Calculations on Li₄Al₂GaBSe₈ (C2) with TASK yield a hole effective mass mh* harmonically averaged over directions of 0.632 m_0.

With r2SCAN+D3(BJ), we obtain for ordered PtS₀.₂₅SeTe₀.₇₅ (Pm) a ΔHf of -0.42 eV/atom.

With mBEEF, we obtain for a neutral vacant Co site in Co₂PtNi₂Al₃ (Cmmm) (32 atoms per supercell, pure elements as reference) (remark: doubtful: it includes the strain energy of another functional's geometry) a defect formation energy of -0.96 eV.

Experimentally, AgGaS2 (I-42d) has a band gap of 2.76 eV (298 K). Calculations on tetragonal AgGaS₂ with DFT-HSE06 yield a calculated largest Eg near the Fermi energy of 2.279 eV and a calculated energy separation between the highest filled and lowest empty states of 2.279 eV.

As measured, undoped Zn3WN4 (Pmn21) has a band gap of 4.0 eV (powder, diffuse reflectance). Calculations on a P atom occupying a N lattice site (site 3 of 3) in wurtzite-derived Zn₃WN₄ (12.5% P-doped) with DFT-r2SCAN yield a calculated largest Eg near the Fermi energy of 2.133 eV and a calculated energy separation between the highest filled and lowest empty states of 2.133 eV.

Calculations on a neutral vacant Si site (site 8 of 10) in ordered Ge₀.₅Si₆.₅C (Cm) (32 atoms per supercell, pure elements as reference) with SCAN (remark: doubtful: it includes the strain energy of another functional's geometry) yield a defect formation energy of 1.86 eV.

With DFT-r2SCAN, we obtain for TiCo2NiSi2 (P21/m) an electronic density of states near the Fermi level (within about 0.4 eV) of 0.608 states/eV per atom.

Calculations on a (001)-oriented slab of CaPdIn₂ (~8 Å thick, outermost In replaced by Al) with DFT-PBEsol yield an average nearest-neighbor distance ⟨dNN⟩ of 2.649 angstrom, an out-of-plane distance between the outermost atoms of 6.122 angstrom and a shortest interatomic distance between a substituted site and the remainder of the film of 2.510 angstrom.

With DFT-PBEsol, we obtain for BaZnBiSb (I4/mmm) a volume per atom of 29.8 Å³/atom.

Calculations on an Os atom occupying a Ru lattice site in pyrochlore Ca₂Ru₂O₇ (1 out of 8) with DFT-HSE06 (remark: doubtful: the cells may be in different spin or electronic states, so their differences needn't come from the stated change) yield an electronic density of states near the Fermi level (within about 0.4 eV) of 0.088 states/eV per atom and a net spin magnetization integrated over the cell of 0.000 μ_B.

With WC, we obtain for a N atom occupying an O lattice site (site 1 of 3) in Ba₃WO₆ (P2₁/c) (8.33% N-doped) a net spin magnetization integrated over the cell of 1 μ_B and a maximum atom-resolved spin moment of 0.868 μ_B.

With DFT-PBEsol, we obtain for alpha-CaAlF5 (C2/c) a ΔHf of -3.74 eV/atom.

With DFT-r2SCAN, we obtain for the (101) surface of Ta₅Mn₄Rh (P4/mmm) (11.8 Å slab) a spin polarization near EF of -2.69 %.

Calculations on a neutral vacant In site (site 5 of 5) in In₅GaP₂As₄ (P3m1) (calculated in a cell of 48 atoms) with PBEsol+D3(BJ) yield a calculated energy separation between the highest filled and lowest empty states of 0.000 eV.

Calculations on the neutral O self-interstitial in Gd₂Ir₂O₇ (Fd-3m) (calculated in a cell of 44 atoms) with DFT-r2SCAN yield an electronic density of states near the Fermi level (within about 0.4 eV) of 0.296 states/eV per atom, a spin polarization near EF of -19.54 %, a net spin magnetization integrated over the cell of 61.86 μ_B and a maximum atom-resolved spin moment of 6.918 μ_B.

Calculations on BeAg2SiSe4 (I-4) with DD-RSH-CAM yield a calculated electronic band gap of 2.74 eV.

With WC, we obtain for Ti₅CuNi₂ (I4/mmm) (remark: doubtful: it includes the strain energy of another functional's geometry) a ΔE_mix vs. Im-3m Ti₅Ni₃ and Im-3m Ti₅Cu₃ of 6.145 meV per atom.

Calculations on Ca₄Ga₂Al (R-3m) with MS0 yield an electronic density of states near the Fermi level (within about 0.2 eV) of 0.506 states/eV per atom.

Calculations on a S atom occupying a N lattice site (site 1 of 2) in Sc₄GaN₃ (P6₃/mmc) (4.17% S-doped) with r2SCAN+SOC yield an electronic density of states near the Fermi level (within about 0.4 eV) of 0.218 states/eV per atom.

With DFT (LDA), we obtain for neutral In on the As site (next to 4 Ga) in In₄Ga₂P₃As₃ (P-4m2) (24 atoms per supercell, pure elements as reference) (remark: doubtful: it includes the strain energy of another functional's geometry) a defect formation energy of 2.00 eV.

Calculations on the (110) surface of Cs₂KRhCl₆ (Fm-3m) (14.9 Å slab) with DFT-PBEsol yield a surface energy per unit area of 0.20 J m⁻².

With DFT-HSE06, we obtain for the (010) surface of ordered Ga₀.₄Al₀.₆As₀.₂Sb₀.₈ (Cm) (4.3 Å slab) an average nearest-neighbor distance ⟨dNN⟩ of 2.532 angstrom, a vertical distance between the film's topmost and bottommost nuclei of 2.956 angstrom and a smallest interatomic separation of 2.400 angstrom.

Calculations on In₃Ga₃AlAs₇ (P1) with DFT-HSE06 yield a calculated largest Eg near the Fermi energy of 0.944 eV and a calculated energy separation between the highest filled and lowest empty states of 0.944 eV.

Calculations on Ti₂Ru₄Ni₂AlSi₃ (I4mm) with DFT-PBEsol yield an electronic density of states near the Fermi level (within about 0.4 eV) of 0.511 states/eV per atom.

Calculations on neutral Pt on the Ta site in TaPtAl (F-43m) (24 atoms per supercell, pure elements as reference) with optB86b-vdW (remark: doubtful: it includes the strain energy of another functional's geometry) yield a defect formation energy of 2.32 eV.

Calculations on a neutral vacant Ni site in Pt₃Ni (P-6m2) (calculated in a cell of 36 atoms) with HISS yield an electronic density of states near the Fermi level (within about 0.4 eV) of 0.522 states/eV per atom, a spin polarization near EF of -12.84 %, a net spin magnetization integrated over the cell of 16.98 μ_B and a maximum atom-resolved spin moment of 1.459 μ_B.

Calculations on neutral Se on the Te site (site 4 of 5) in Zn₆SeTe₅ (Cm) (calculated in a cell of 36 atoms) with DFT (LDA) yield a calculated largest Eg near the Fermi energy of 0.702 eV and a calculated energy separation between the highest filled and lowest empty states of 0.702 eV.

Calculations on ordered FeCoSi₀.₂₅Ge₀.₇₅ (Pm) with PET-OMat-S (machine-learned potential) yield an aggregate shear-wave velocity VS of 2.646 km s⁻¹ and a Debye temperature from elastic wave velocities of 389.9 K.

With DFT-r2SCAN, we obtain for a Lu atom occupying a Pt lattice site (site 2 of 3) in tetragonal Pt₃Al (P4/mbm) (1 out of 24) a substitution energy of -1.93 eV.

With PBEsol+DMFT, we obtain for Fe₄Pt₃CuNi (Cm) a largest screened d-shell local moment in the paramagnetic phase of 2.441 μ_B and a largest unscreened (instantaneous) d-shell local moment of 2.716 μ_B.

With GW (G0W0@r2SCAN), we obtain for ordered GeSe₀.₇₅Te₀.₂₅ (Pm) a calculated largest Eg near the Fermi energy of 0.985 eV and a calculated energy separation between the highest filled and lowest empty states of 0.985 eV.

With PBEsol+DMFT, we obtain for the (100) surface of CrFe₃Ir₄ (I4/mmm) (5.6 Å slab) a calculated electronic band gap of 0.00 eV.